DFT results

Calculations on Fe2 Ni1 Pt1 [R-3m, #166] with GGA-PBEsol yield a calculated band gap of 0.00 eV.

Calculations on Al1 Zn2 [Cmcm, #63] with SOGGA yield a calculated band gap of 0.00 eV.

With GGA-PBEsol, we obtain for BeCd2Te3 [P3m1] (-1.2% biaxial strain in the (0001) plane) a calculated band gap of 0.99 eV.

Calculations on B8 AlAs with r2SCAN+D3(BJ) yield a calculated band gap of 0.00 eV. Measurements on AlAs (cubic, F-43m) find a band gap of 2.16 eV (indirect).

Calculations on Au2 Ba1 Ga1 In1 [F222, #22] with vdW-DF3-opt1 yield a calculated band gap of 0.00 eV.

With LDA, we obtain for P2 Sr1 Zn2 [P-3m1, #164] a calculated band gap of 0.64 eV. In the lab, it shows a band gap of 1.7 eV (powder, diffuse reflectance).

With HISS, we obtain for Ca1 Cu4 P2 [R-3m, #166] (-0.5% biaxial strain in the (0001) plane) a calculated band gap of 0.00 eV.

Calculations on Ag1 In1 S1 Se1 [Cc, #9] with M11 yield a calculated band gap of 5.69 eV.